DFT results

When AlTaO4 (Cmmm) is calculated with PBE0@PBE, the calculated electronic band gap is 4.46 eV. We ran PBE on TiAgCu2 (Fm-3m) and found that its atomic volume is 14.5 Å³ per atom. Experiment gives MgMoN2 (P63/mmc) a volume of 9.68 Å³/atom (298 K, diffraction). We ran PET-OMat-S (machine-learned potential) on MgMoN2 (P63/mmc) and found that its atomic volume is 10.0 Å³ per atom. When ordered Mg0.5Zn0.5O (P-4m2) is calculated with LDA, the atomic volume is 11.6 Å³ per atom. When LiBaV2O6 (P4/mmm) is calculated with PBE+U, the a-axis lattice constant is 5.463 angstrom and the c-axis length is 3.889 angstrom. We ran PBEsol on a sheet of HfNbSeSTe2 (ε_yy = +4.8%, other strain components zero, y in-plane and ⊥ shortest lattice vector) and found that its E_strain is 14.81 meV/atom and its uniaxial stress (tension positive) is 2.607 N/m. When Mo3ReS8 (Imm2) (at 1 GPa) is calculated with PBE, the density of states within about 0.4 eV of the Fermi energy is 0.240 states/eV per atom. When InB3N4 (C2/m) (in the unit cell of GaB3N4) is calculated with rev-vdW-DF2, the calculated electronic band gap is 0.00 eV. We ran PBE on Hg3ZnS2Se2 (I4/mmm) (in the unit cell of Cd3ZnS2Se2) and found that its density of states within about 0.2 eV of the Fermi energy is 0.341 states/eV per atom. When FeCoNi (Imm2) (+0.5% uniaxial strain parallel to [010]) is calculated with PET-OMat-S (machine-learned potential), the E_strain is 0.099 meV/atom and the uniaxial stress (tension positive) is 0.561 GPa. We ran r²SCAN+D3(BJ) on In3GaTe2S2 (P3m1) ((0001) in-plane biaxial strain of +0.75%) and found that its (0001) out-of-plane strain is -0.467 %. We ran PBE on FePtNi6 (P4/mmm) (+0.75% uniaxial strain along [001]) and found that its atomic volume is 11.7 Å³ per atom. We ran PET-OMat-S (machine-learned potential) on TiMoN2 (P-3m1) and found that its lowest ω_opt(Γ) (< 0 if imaginary) is 192.0 1/cm. We ran SCAN on L12 VPd3 (remark: without LO-TO splitting) and found that its ω_max(Γ) is 214 1/cm. We ran PBEsol on Ba2FeNbO6 (Amm2) (magnetic ordering: ferromagnetic) (remark: doubtful: it includes the strain energy of another functional's geometry) and found that its formation energy is -2.56 eV per atom. We ran PBEsol on HfZr3O8 (Pmm2) (+1.6% biaxial strain in the (100) plane) and found that its atomic volume is 11.2 Å³ per atom. When Li3VS4 (P-43m) is calculated with PBEsol, the formation energy is -1.10 eV per atom. When NaLiMn3O6 (C2) (under uniaxial strain of +3% in the [100] direction, other dimensions fixed) is calculated with PBEsol, the total magnetic moment per atom is 0.45 μB/atom. Experimentally, TlBr (Pm-3m) has a bulk modulus of 22.4 GPa (adiabatic). When rock-salt TlBr (Fm-3m) is calculated with PET-MAD-S 1.6 (machine-learned potential), the bulk modulus K is 19 GPa. We ran PET-MAD-S 1.6 (machine-learned potential) on Mg2Cd2SeTe3 (R3m) (remark: without LO-TO splitting) and found that its ω_max(Γ) is 307 1/cm. We ran PET-OMAD-S (machine-learned potential) on ordered CdS0.75Se0.25 (P3m1) and found that its atomic volume is 25.6 Å³ per atom. We ran HSE06@PBE on NaTaN2 (R-3m) ((0001) in-plane biaxial strain of +1.5%) and found that its calculated lowest direct bandgap is 3.114 eV. When La5YO9 (P3m1) ((0001) in-plane biaxial strain of -1.2%) is calculated with PW91, the calculated lowest direct bandgap is 3.884 eV. When EuScMn4P4 (P2/m) (+1.6% uniaxial strain along [010]) is calculated with PBEsol, the maximum first-shell P–neighbour separation r_max is 2.297 angstrom and the average lateral strain is -0.546 %. We ran PBEsol on breithauptite (NiSb) (P63/mmc) (+2% uniaxial strain along [0001]) and found that its density of states within about 0.2 eV of the Fermi energy is 0.483 states/eV per atom, its mean Fermi velocity ⟨v_F⟩ is 6.367 10⁵ m/s, its E_strain is 2.531 meV/atom and its uniaxial stress (tension positive) is 2.762 GPa. When Sc3In2AlN6 (C2/m) is calculated with LDA, the CBM effective mass is 0.56 mₑ. We ran SevenNet-0 (machine-learned potential) on TbY2O4Cl (P4/mmm) and found that its formation energy is -3.28 eV per atom. When layered LiCoO2 (R-3m) (+4.5% uniaxial strain parallel to [0001]) is calculated with PBEsol, the average lateral strain is -0.624 %. When MoSSe (P-6m2) (-1% uniaxial strain parallel to [0001]) is calculated with LDA, the E_strain is 0.371 meV/atom and the uniaxial stress (tension positive) is -0.590 GPa. When BIn2N3 (P3m1) is calculated with MACE-MPA-0 (machine-learned potential), the atomic volume is 12.5 Å³ per atom. We ran rev-vdW-DF2 on ordered Hf0.5Zr0.5S2 (C2/m) and found that its calculated electronic band gap is 0.79 eV. Experiment gives La2O3 (P-3m1) a highest zone-centre phonon of 408 cm⁻¹ (single crystal, Raman spectroscopy). We ran PBEsol on hexagonal La2O3 (P-3m1) (remark: without LO-TO splitting) and found that its ω_max(Γ) is 439 1/cm.